DFT results

Formula & Symmetry & System & Theory & Remark & ΔH$_{f}$ [eV/atom] & measured \\
\hline
MgPdPt$_{2}$N$_{3}$F$_{3}$ & Pm & - & DFT-PBE & - & -0.48 & - \\
ordered Hf$_{0.5}$Ti$_{0.5}$Si$_{2}$ & F222 & - & DFT-PBE & doubtful: it includes the strain energy of another functional's geometry & -0.50 & - \\
Pt$_{3}$Al$_{4}$ & C2/m & - & DFT-PBE & - & -0.76 & - \\
ordered Ta$_{0.25}$Nb$_{0.75}$N & Imm2 & - & SevenNet-0 (machine-learned potential) & - & -1.03 & - \\
K$_{2}$SBr$_{3}$I$_{3}$ & R3m & - & DFT (LDA) & - & -1.08 & - \\
NiCu$_{2}$ & C2/m & - & DFT-PBE & - & 0.01 & - \\
Mo$_{6}$C$_{5}$ & C2/m & - & DFT-PBE & - & -0.02 & - \\
rhombohedral bismuth selenide & - & - & PBE+D3(BJ) & - & -0.40 & formation enthalpy = -139.95 kJ/mol \\
Mg$_{3}$ZnCd$_{2}$S$_{3}$Se$_{3}$ & P31m & - & rSCAN & doubtful: it includes the strain energy of another functional's geometry & -1.19 & - \\
GeSb$_{2}$Se$_{2}$Te$_{2}$ & R3m & 2D sheet, layer count 1 & r2SCAN+rVV10 & doubtful: it includes the strain energy of another functional's geometry & 0.04 & - \\
ordered Ge$_{0.5}$Si$_{0.5}$O$_{2}$ & C222$_{1}$ & - & DFT-r2SCAN & - & -2.37 & - \\
MgNi$_{2}$O$_{4}$ & I4$_{1}$/a & - & DFT (LDA) & doubtful & -1.66 & - \\
Zr$_{3}$GeO$_{8}$ & I-42m & - & DFT-PBE & - & -2.97 & - \\
BaSi (barium monosilicide) & Cmcm & - & rSCAN & doubtful: it includes the strain energy of another functional's geometry & -0.48 & formation enthalpy = -100.2 kJ/mol (powder, Knudsen effusion vapour pressures) \\
W$_{2}$MoS$_{3}$O$_{6}$ & Cmmm & - & DFT-PBE & - & -1.18 & - \\
hexagonal tungsten disilicide & P6$_{2}$22 & - & PW91 & doubtful: it includes the strain energy of another functional's geometry & -0.22 & WSi2 (MoSi2-type, C11b, I4/mmm): formation enthalpy = -92 kJ/mol (298 K) \\
Ti$_{2}$Nb$_{2}$CN$_{3}$ & I4/mmm & - & DFT-PBE & doubtful: it includes the strain energy of another functional's geometry & -1.23 & - \\
VReSe$_{2}$S$_{2}$ & - & 2D sheet & PET-OMat-S (machine-learned potential) & - & -0.67 & - \\
SiTiN$_{2}$ & R-3m & - & MS2 & doubtful: it includes the strain energy of another functional's geometry & -0.95 & - \\
In6PNAs2Sb2 & Cm & - & LAK & doubtful: it includes the strain energy of another functional's geometry & -0.21 & - \\
InGaBiI & P63mc & - & PBE+D3 & doubtful: it includes the strain energy of another functional's geometry & -0.18 & - \\
Zn2InAl2GaO8 & Cm & - & PBEsol+D3(BJ) & doubtful: it includes the strain energy of another functional's geometry & -2.11 & - \\
beta-gallium(II) sulfide & - & - & PBE+D3(BJ) & - & -0.72 & formation enthalpy = -209.3 kJ/mol, or -1.085 eV/atom (298 K) \\
alpha-quartz GeO2 & P3221 & - & DFT-PBE & - & -1.61 & formation enthalpy = -131.7 kcal/mol, or -1.904 eV/atom (quartz type) \\
ordered Mg$_{1.5}$Cd$_{0.5}$PbO$_{4}$ & R-3m & - & DFT-r2SCAN & doubtful: it includes the strain energy of another functional's geometry & -1.89 & - \\
WMo2ReSe8 & Imm2 & - & r2SCAN+D3(BJ) & - & -0.57 & - \\
Zn$_{3}$SeTe$_{2}$ & Imm2 & - & DFT-PBEsol & - & -0.48 & - \\
Li$_{8}$Cd$_{4}$SnPd$_{3}$ & Pm-3m & - & DFT-PBEsol & - & -0.33 & - \\
ordered Mg$_{0.5}$Zn$_{0.5}$O & P4/mmm & - & DFT-PBE & - & -2.02 & - \\
PtTe & P6$_{3}$/mmc & - & DFT-PBEsol & - & -0.21 & - \\
LaYTe6 & Amm2 & - & PET-MAD-S 1.6 (machine-learned potential) & doubtful: it includes the strain energy of another functional's geometry & -1.15 & - \\
Cs2TiCl4Br2 & Imm2 & - & SevenNet-0+D3(BJ) (machine-learned potential) & - & -1.96 & - \\